formula; space group; case; functional; remark; result; observed
Cs5HF4; I4/m, No. 87; -; DD-RSH-CAM; -; "calculated widest gap near the Fermi level 6.628 eV; calculated gap between filled and empty levels 6.628 eV"; -
Sc2MnTeO8; Cmmm, No. 65; neutral antisite Mn on the Sc sublattice (Mn_Sc), simulation box of 24 atoms; HSE06 hybrid DFT; -; "calculated widest gap near the Fermi level 1.305 eV; calculated gap between filled and empty levels 1.305 eV; net spin moment of the cell 10 μB; largest spin moment on one atom 3.437 μB"; -
La2CoNiO6; R-3, No. 148; Sn replacing Ni (Sn_Ni), 1 out of 4; HSE06 hybrid DFT; -; "calculated widest gap near the Fermi level 2.550 eV; calculated gap between filled and empty levels 0.000 eV; net spin moment of the cell 4 μB; largest spin moment on one atom 1.420 μB"; -
perovskite CaHfS3; -; -; DD-r2SCANH; -; "calculated widest gap near the Fermi level 2.554 eV; calculated gap between filled and empty levels 2.554 eV"; -
Bi2OS2; -; 2D slab; HSE06 hybrid DFT; -; "calculated widest gap near the Fermi level 2.785 eV; calculated gap between filled and empty levels 2.785 eV"; -
paraelectric BaAl2O4; -; -; DFT (PBEsol); -; "calculated widest gap near the Fermi level 3.954 eV; calculated gap between filled and empty levels 3.954 eV"; BaAl2O4 (P63): band gap 5.8 eV (approximate)
MgAl2O4; Cmcm; W substituting for Al, 1 in 12; HSE06 hybrid DFT; -; "calculated widest gap near the Fermi level 2.917 eV; calculated gap between filled and empty levels 2.747 eV; net spin moment of the cell 3 μB; largest spin moment on one atom 1.612 μB"; -
WO3; Pm-3m; -; vdW-DF-cx; -; "calculated widest gap near the Fermi level 0.424 eV; calculated gap between filled and empty levels 0.424 eV"; WO3 (monoclinic, P21/c): band gap 2.8 eV
CaWO4; C2/c, No. 15; vanadium replacing W, 1 out of 4; HSE06 hybrid DFT; -; "calculated widest gap near the Fermi level 3.945 eV; calculated gap between filled and empty levels 0.572 eV; net spin moment of the cell 1 μB; largest spin moment on one atom 0.250 μB"; -
Ge7S3SeTe3; P1, No. 1; neutral antisite Se on the S sublattice (Se_S) (site 2 of 3), simulation box of 70 atoms; HSE06 hybrid DFT; -; "calculated widest gap near the Fermi level 0.275 eV; calculated gap between filled and empty levels 0.275 eV"; -
reidite (ZrSiO4); -; Pt replacing Zr (Pt_Zr), 1 out of 4; DD-RSH-CAM; -; "calculated widest gap near the Fermi level 5.196 eV; calculated gap between filled and empty levels 5.196 eV"; undoped ZrSiO4 (amorphous): band gap 6.0 eV
β-Ga2O3; C2/m, No. 12; P replacing Ga (P_Ga) (6-fold site), 1 out of 16; HSE12; doubtful; calculated widest gap near the Fermi level 2.658 eV; undoped Ga2O3 (beta, monoclinic, C2/m): band gap 4.6 eV (powder, 300 K, diffuse reflectance)
TlHgGaF6; P312; In substituting for Tl, 12.5% In; HSE06 hybrid DFT; -; "calculated widest gap near the Fermi level 3.288 eV; calculated gap between filled and empty levels 3.288 eV"; -
Na4RuH6; R-3c, No. 167; Fe replacing Ru (Fe_Ru), 1 out of 4; DD-PBE0; -; "calculated widest gap near the Fermi level 4.528 eV; calculated gap between filled and empty levels 4.528 eV"; -
BiSb2GaSe6; -; neutral vacant Sb site (Va_Sb) (5-fold site) in a sheet, simulation box of 20 atoms; HSEsol; doubtful; calculated widest gap near the Fermi level 0.784 eV; -
Ba4O3; P-43m, No. 215; Sr replacing Ba (Sr_Ba), 1 out of 16; HSE06 hybrid DFT; -; "calculated widest gap near the Fermi level 1.669 eV; calculated gap between filled and empty levels 0.420 eV"; -
chalcopyrite AgGaSe2; -; Au replacing Ga (Au_Ga), 1 out of 8; HSE06 hybrid DFT; -; "calculated widest gap near the Fermi level 1.037 eV; calculated gap between filled and empty levels 0.000 eV; largest spin moment on one atom 0.000 μB"; undoped AgGaSe2 (chalcopyrite, I-42d): band gap 1.8 eV (298 K, direct)
Cd5B3O9Cl; Cm, No. 8; -; evGW@r2SCAN; -; "calculated widest gap near the Fermi level 4.130 eV; calculated gap between filled and empty levels 4.130 eV"; -
CdZn2Se2Te; P3m1, No. 156; -; optB86b-vdW; -; "calculated widest gap near the Fermi level 0.453 eV; calculated gap between filled and empty levels 0.453 eV"; -
ThCdNAs; R-3m, No. 166; -; HSE06 hybrid DFT; -; "calculated widest gap near the Fermi level 1.111 eV; calculated gap between filled and empty levels 1.111 eV"; -
LiCu3TiTe4; P-43m, No. 215; Bi replacing Te (Bi_Te), 1 out of 16; DFT (PBEsol); -; "calculated widest gap near the Fermi level 0.787 eV; calculated gap between filled and empty levels 0.000 eV"; undoped LiCu3TiTe4 (P-43m): band gap 1.34 eV (powder, diffuse reflectance)
ordered Cd0.5Zn0.5S; P3m1, No. 156; -; HSE06 hybrid DFT; -; "calculated widest gap near the Fermi level 2.555 eV; calculated gap between filled and empty levels 2.555 eV"; -
ordered CdSe0.5Te0.5; Pmc21, No. 26; As replacing Se (As_Se), 1 out of 8; HSE06 hybrid DFT; -; "calculated widest gap near the Fermi level 1.014 eV; net spin moment of the cell 1 μB; largest spin moment on one atom 0.172 μB"; -
Hg3ZrS2Cl6; P21/c, No. 14; Ga replacing Hg (Ga_Hg) (site 1 of 2), 1 out of 6; N12; doubtful: a missing or small moment may come from starting with too little spin, or none; "calculated widest gap near the Fermi level 1.824 eV; calculated gap between filled and empty levels 0.000 eV"; -